Calculated properties

formula	symmetry	system	theory	remark	result	lab value
Li2WOF5	Cm	-	hybrid DFT (HSE06)	-	formation enthalpy -2.69 eV atom⁻¹	-
GeSi6C	P-42m	-	MACE-MPA-0 (machine-learned potential)	-	formation enthalpy 0.18 eV atom⁻¹	-
orthorhombic Br₃ClGeK₂	Immm, orthorhombic	with the lattice vectors of Rb₂GeClBr₃	hybrid DFT (HSE06)	without LO-TO splitting	highest Γ-point phonon frequency 121 1/cm	-
cubic AlFeMnPt	F4̄3m, cubic	-	WC	-	V/N 12.7 A^3/atom	-
monoclinic strontium aluminate (SrAl₂O₄)	C2, monoclinic	-0.75% (010) biaxial strain	DFT (r2SCAN)	-	static dielectric constant 10.9	-
monoclinic ordered TiAsTe₀.₂₅Se₀.₇₅	C2, monoclinic	-	PET-MAD-S 1.6 (machine-learned potential)	-	V/N 18.8 A^3/atom	-
hexagonal CsLuS₂	P6₃/mmc, hexagonal	-	WC	without LO-TO splitting	highest Γ-point phonon frequency 290 1/cm	-
anatase titanium dioxide	-	+2% (100) biaxial strain	DFT (r2SCAN)	-	V/N 11.7 A^3/atom	unstrained TiO2 (I41/amd): volume = 11.35 Å³/atom (298 K, diffraction)
rhombohedral zinc silicon arsenide (ZnSiAs₂)	R3m, rhombohedral	pressure: 4.5 GPa	DFT (r2SCAN)	-	volumetric change -5.480 %	-
trigonal Al₃Y₂Zn	P3m1, trigonal	with the lattice vectors of Y₂ZnGa₃	DFT (LDA)	-	mean density of states in a window of roughly ±0.2 eV centred on E_F 0.524 states/eV per atom	-
orthorhombic CaO₈TeZr₂	Cmmm, orthorhombic	-1.5% (001) biaxial strain	HSE06+BSE	-	binding energy E_bind of the lowest momentum-direct exciton 0.744 eV; refractive index n at 589 nm with electron-hole interaction 2.047	-
monoclinic ordered BCl₀.₅Br₂.₅	Pm, monoclinic	pressure: 8 GPa	rVV10	-	V/N 21.3 A^3/atom	-
rhombohedral ordered In₀.₄Ga₀.₄Al₀.₂N	R3m, rhombohedral	-	DFT (LDA)	-	m_e* 0.10 mₑ	-
orthorhombic Ag₂Au	Cmcm, orthorhombic	with the lattice vectors of Ag₂In	DFT (r2SCAN)	-	mean NN distance 2.966 Å; average of the 12 shortest interatomic distances from the Au site 2.988 Å	-
HgInAsSe	Cm	-	DFT (r2SCAN)	-	unit cell dimension a 7.509 Å; lattice parameter b 4.335 Å; c 7.555 Å; calculated density 6.716 g/cc; mean NN distance 2.607 Å; mean bond length at the As site for 4-fold coordination 2.622 Å	-
orthorhombic ordered PbSe₀.₇₅Te₀.₂₅	Pmmm, orthorhombic	-	DFT (r2SCAN)	-	calculated E_gap 0.50 eV	-